rhombohedral Sb<sub>2</sub>Te<sub>3</sub>, under uniaxial strain of -1.6% in the [1-100] direction by SCAN+rVV10 => volume per atom 32.2 Å^3/atom; vs measured: unstrained Sb2Te3 (R-3m): volume 31.97 Å³/atom (302 K, diffraction)
CsCuSe in Cmcm, -2.4% uniaxial strain along [100] by optPBE-vdW => volume per atom 37.0 Å^3/atom
MgPt<sub>2</sub>Ga in I4/mmm by mBEEF => volume per atom 14.5 Å^3/atom
Ta<sub>2</sub>GaC MAX phase in P6<sub>3</sub>/mmc, under biaxial strain of +1.2% in the (0001) plane by SevenNet-l3i5 (machine-learned potential) => volume per atom 14.6 Å^3/atom
Ti<sub>3</sub>Pt<sub>4</sub> in I4/mmm, under uniaxial strain of +0.8% in the [100] direction by PET-MAD-S 1.6 (machine-learned potential) => volume per atom 16.0 Å^3/atom
VNO in I4<sub>1</sub>md by rev-vdW-DF2 => volume per atom 11.0 Å^3/atom
HfCuIn in P6<sub>3</sub>mc by HSEsol => volume per atom 18.2 Å^3/atom
NaAg3HfS4 in P-43m by LDA => volume per atom 23.2 Å^3/atom
MoPt2-type VPt2 in Immm, -2.25% biaxial strain in the (010) plane by HSE06 => volume per atom 13.9 Å^3/atom; vs measured: unstrained VPt2 (Immm): volume 14.39 Å³/atom (diffraction)
Sr<sub>2</sub>HfSe<sub>4</sub> in Pbam by r2SCAN => volume per atom 28.4 Å^3/atom
MoVC in I-42d by HSE12s => volume per atom 11.5 Å^3/atom
Ru<sub>3</sub>Al in Fm-3m by TM => volume per atom 13.7 Å^3/atom
RuIr3 in Pmmm by BEEF-vdW => volume per atom 14.4 Å^3/atom
purple plague (AuAl2) in Fm-3m by EAM (force field) => volume per atom 19.9 Å^3/atom; vs measured: volume 18.00 Å³/atom (diffraction)
InAlN<sub>2</sub> in Pmc2<sub>1</sub> by SevenNet-0 (machine-learned potential) => volume per atom 13.1 Å^3/atom
YHfZr<sub>2</sub> in P4/mmm by PBEsol+SOC => volume per atom 23.5 Å^3/atom
MgZn<sub>4</sub>Se<sub>3</sub>Te<sub>2</sub> in R3m by PET-OMat-S (machine-learned potential) => volume per atom 26.8 Å^3/atom
YHfPt<sub>4</sub>Si<sub>2</sub> in P-6m2 by BEEF-vdW => volume per atom 17.6 Å^3/atom
WVSi<sub>2</sub>C<sub>4</sub> in P3m1 by PBEsol => volume per atom 11.1 Å^3/atom
Mg<sub>3</sub>ZnSi<sub>2</sub>O<sub>8</sub> in Cm, under uniaxial strain of +2% in the [001] direction by r2SCAN => volume per atom 8.8 Å^3/atom
K2SnH6 in P-3m1 by LDA => volume per atom 12.9 Å^3/atom
Na2MgZrTe4 in P2/m by PBEsol => volume per atom 28.3 Å^3/atom
MgPbSe<sub>2</sub> in Pmn2<sub>1</sub> by PET-OMAD-S (machine-learned potential) => volume per atom 25.9 Å^3/atom
InTe in Cm by vdW-DF3-opt2 => volume per atom 35.8 Å^3/atom; vs measured: InTe (Fm-3m): volume 29.22 Å³/atom (diffraction)